[LDA] tetragonal AgRu7 [P4/mmm], on the lattice of AgCu7: DOS near EF (about ±0.2 eV) = 0.840 states/eV per atom
[PBEsol] tetragonal HfSeH2 [I4mm]: εs = 12
[r2SCAN] Ta2Ti3C2N3 [P3m1]: formation energy per atom = -1.0 eV per atom
[PET-OMat-S (machine-learned potential)] tetragonal Ti2Bi [I4/mmm], +3% biaxial strain in the (100) plane, other dimensions held: E_strained − E_unstrained = 20.00 meV/atom, average in-plane stress (tensile positive) = 4.740 GPa
[MS0] tetragonal KN3 (potassium azide) [P4/mmm]: V/N = 17 Å³ per atom; vs experiment: KN3 (I4/mcm): volume = 16.62 Å³/atom (diffraction)
[rev-vdW-DF2] HfSSe [P3m1] (remark: without LO-TO splitting): ω_max(Γ) = 321 cm^-1
[mBEEF] cubic HfRuCoAl [F-43m]: V/N = 14 Å³ per atom
[PBEsol] tetragonal AgZn2GaSe4 [I-42m], -2.4% uniaxial strain along [110]: V/N = 23 Å³ per atom